Sn–V_O pair (threefold O site) in polar-phase HfO2 for Δμ(O) = −4.5 eV by VASP (PBEsol, Makov-Payne) -> trap depth of the first electron 2.67 eV, optical trap depth E_opt for the first electron 3.86 eV, E_binding 0.162 eV
BMe(C(F)F)Cl, 100 °C by B3LYP-D3(BJ) energies with OrbMol vibrations in transition-state theory -> log10 of the oxide selectivity -5.28
1% tensile-strained Br/Si3/methyl film with a sheet electron concentration of 19×10¹² cm⁻² by our DFT code (LDA, rigid bands) -> electric-field-induced band gap shift 25 meV, capacitance equivalent thickness 1.46 nm
spinel CuRh2S4 by r²SCAN -> calculated density 5.61 g/cm3, energy relative to competing phases -46 meV atom⁻¹, cohesive energy 4.38 eV atom⁻¹, density of states at the Fermi level 0.75 per eV per atom [experiment: density 5.48 g/cm³ (cuprorhodisite)]
KSnP(10-10) surface (P63mc) by r2SCAN+rVV10 -> work function φ 3.05 eV
CsCo2P2 (I4/mmm), NM calculation by GGA-PBE -> E_form -0.59 eV atom⁻¹
LiCu2I3 (P3m1) by HSE -> calculated min. direct gap 3.04 eV
Rb2LiVO4 (Cmc21) by r²SCAN -> volume 16.9 Å³/atom [experiment: volume 17.05 Å³/atom (diffraction)]
LiGaSnO4 (P4122) by r2SCAN+rVV10 -> electron effective mass m* 0.33 m_0
CsCl-type LaIn (Pm-3m), (111) surface by r2SCAN+rVV10 -> work function φ 3.50 eV
SrO (P63/mmc) by r²SCAN -> volume 20.3 Å³/atom [experiment: SrO (Fm-3m): volume 17.01 Å³/atom (diffraction)]
Sr2Ta2O7 (Imma) by r²SCAN -> E_form -3.31 eV atom⁻¹
EuSi2 (P6/mmm) by r²SCAN -> maximum local magnetic moment 6.73 μB, μ_0M_s 0.00 T, absolute value of the spin polarization at E_F 0.0 %, magnetic energy difference ΔE = E_other − E_FM (lowest-energy other order) -20 meV per magnetic atom
Si: the Si(001) surface with 4 Cl added and 2 Si removed, structure d32b6b by r²SCAN -> E − E_start -0.68 eV
GaSb:Be (46% GaAs, [Be] = 10^19.62 cm⁻³, growth temperature 700 °C, anion share 0.7) by our DFT code (r2SCAN) -> log10 dopant solubility [cm^-3] 20.51, chemical-potential supersaturation -0.456 eV
RbNa3Th2P4 (P-3m1) by HSE -> calculated E_g 1.59 eV
La2Ru2Rh (Cmce) by r2SCAN+rVV10 -> volume 21.6 Å³/atom
AgCuI2 (P4/nmm) by HSE -> calculated E_g 2.32 eV
silicon dimer functionalized with H3C– (left) and –OH (right) at a strain of −1% by VASP (PBE, initial state) -> core-level shift (CLS) of O 1s 0.23 eV, Si 2p core-level shift of the left atom 0.02 eV
tetragonal Mo2B (I4/mcm) by GGA-PBE -> volume 12.2 Å³/atom [experiment: volume 12.15 Å³/atom (diffraction)]
ZrClF (R-3m) by HSE06+D3 -> calculated E_g 1.88 eV
LaCuGa(101) surface (Pnma) by PET-MAD -> MLIP molecular adsorption energy of N2 (MLIP-relaxed structures) -0.60 eV
AcAuH2 (Fm-3m) by r2SCAN+rVV10 -> E_form -0.53 eV atom⁻¹
Na2SnF6 (P-31m) by r²SCAN -> E_form -2.93 eV atom⁻¹